Calculated properties

Task: estimate the DFT-PBEsol result for LaLuInF7 (Amm2).
Answer: calculated electronic band gap 4.15 eV

When Ga0.25Al0.75N (alloy, wurtzite, P63mc) is measured, the band gap is 5.25 eV (film, 300 K, deep-UV photoluminescence).
Task: estimate the LMBJ result for ordered Ga0.25Al0.75N (Cm).
Answer: calculated electronic band gap 4.72 eV

As measured, YAlO3 (perovskite, Pnma) has a = 3.68 Å (cubic or pseudocubic cell, on the paper's own axes). As measured, unstrained YAlO3 (orthorhombic perovskite, Pnma) has a density of 5.35 g/cm³.
Q: What does DFT (r2SCAN) give for YAP (YAlO3) (under uniaxial strain of -1.2% in the [100] direction)?
A: The cell parameter a is 5.262 Å, the cell length b is 7.404 Å, the unit-cell edge length c is 5.194 Å, the crystal density is 5.379 g cm⁻³, the avg. NN distance r_NN is 1.970 Å and the shortest Y–neighbor distance in the first coordination shell is 2.251 Å.

Task: estimate the HSE03 result for KICl2 (R-3m) (cell parameters taken from RbICl2).
Answer: calculated direct gap E_g,dir 3.451 eV

Q: What does DFT-PBEsol give for HfCuSn (P63mc) (under uniaxial strain of +2% in the [1-100] direction)?
A: The lowest zone-center optical phonon frequency (negative if imaginary) is 91.09 1/cm.

Task: estimate the DFT-PBEsol result for CdHfO3 (Cmcm) (on the lattice of CaHfO3) (remark: without LO-TO splitting).
Answer: highest phonon wavenumber at q = 0 (without LO–TO splitting) 679 1/cm

Q: What does DFT (r2SCAN) give for Bi2TeO6 (Ccce)?
A: The average ε_∞ is 5.459 and the polarization-averaged long-wavelength refractive index is 2.336.

As measured, HfS2 (phase not stated) has a band gap of 1.96 eV (single crystal, 298 K, indirect, E perpendicular to c, optical transmission).
Q: What does HSE06+D3(BJ) give for HfS2 (R-3m)?
A: The calculated electronic band gap is 1.77 eV.